compound  space group  case  experiment  theory  remark  result
HfWCN  P3m1, trigonal  neutral vacancy on the N sublattice (V(N)), 36-atom cell, from the pure elements  -  LAK  doubtful: it includes the strain energy of another functional's geometry  defect formation energy 3.77 eV
chloromagnesite (MgCl2)  -  2D sheet, 2 layers  -  PBE+D3  -  ionization potential 8.21 eV
AlBNSb  P3m1, trigonal  (11-20)-oriented surface, 3.4 Å film  -  r²SCAN  -  mean distance to the nearest neighbour 1.719 Å; distance between the film's outermost nuclei 2.765 Å; shortest distance between two atoms 1.404 Å
GeSc2SeTe3  Imm2, orthorhombic  (010)-oriented surface, 5.7 Å film  -  r²SCAN  -  electron affinity 4.06 eV
AgInBr4  P21/c  -  -  PBEsol+D3(BJ)  -  calculated band gap 0.63 eV
Mg3ZnGe2O8  P-3m1, trigonal  -  -  GGA-PBEsol  -  shear modulus (Hill average) 47.80 GPa; Young's modulus (Hill average) 126.7 GPa; elastic constant C11 165.3 GPa; elastic constant C12 97.18 GPa; elastic constant C13 65.93 GPa; elastic constant C33 327.4 GPa
AlBN2  R3m, rhombohedral  -  -  GGA-PBEsol  -  lattice constant a 2.847 Å; lattice constant c 14.01 Å; density 3.333 g/cm³; mean distance to the nearest neighbour 1.642 Å; shortest distance between two atoms 1.519 Å
SiGe3N4O2  P1, triclinic  neutral vacancy on the O sublattice (V(O)) (next to 2 Ge), 30-atom cell, from the pure elements  -  GGA-PBEsol  -  defect formation energy 3.17 eV
B1 ZrN  -  -  -  LDA  -  density of states within about 0.2 eV of the Fermi level 0.332 states/eV per atom; mean Fermi velocity 10.23 10⁵ m/s
Zr2TiSnN4Cl4  Fmm2, orthorhombic  2D sheet, 2 layers  -  PBE+D3(BJ)  -  mean distance to the nearest neighbour 2.202 Å; height between the outermost atoms 13.62 Å; mean spacing of the layers 8.046 Å
Hf3Si3N8  R3, rhombohedral  neutral vacancy on the N sublattice (V(N)) (next to 3 Si), 28-atom cell  -  GGA-PBE  -  mean outward shift of the defect site's first shell of neighbours 0.040 Å; largest shift of a host atom 0.169 Å
KCaCO3F  P-6m2, hexagonal  -  volume = 14.32 Å³/atom (293 K, diffraction)  GGA-PBEsol  -  volume 14.1 Å³ per atom